First-principles data

| crystal | symmetry | system | theory | remark | highest zone-center phonon frequency [cm⁻¹] | observed |
|---|---|---|---|---|---|---|
| tetragonal NdAu2Sn2 | No. 139 | - | MACE-MPA-0 (machine-learned potential) | without LO-TO splitting | 202 | - |
| NaW2S4 | P2/m | - | MACE-MPA-0 (machine-learned potential) | without LO-TO splitting | 376 | - |
| Rb2NiTe2 | Immm | - | PET-MAD-S 1.6 (machine-learned potential) | without LO-TO splitting | 241 | - |
| orthorhombic In2AlSbAs2 | No. 44 | in the In2GaSbAs2 lattice | PET-OMat-S (machine-learned potential) | without LO-TO splitting | 321 | - |
| B1 RbF | - | -3% biaxial strain parallel to (110) | RPBE+D3 | without LO-TO splitting | 168 | unstrained RbF (Fm-3m): highest zone-centre phonon = 156 cm⁻¹ (far-infrared reflection) |
| hexagonal RbNa3O2 | No. 191 | - | DFT (PBE) | without LO-TO splitting | 278 | - |
| MgPt2 | Fd-3m | - | PET-OMAD-S (machine-learned potential) | without LO-TO splitting | 277 | - |
| zinc blende SiGe | - | - | optB88-vdW | without LO-TO splitting | 396 | Si0.5Ge0.5 (diamond-type random alloy, Fd-3m): highest zone-centre phonon = 490 cm⁻¹ (film, 300 K, Raman scattering) |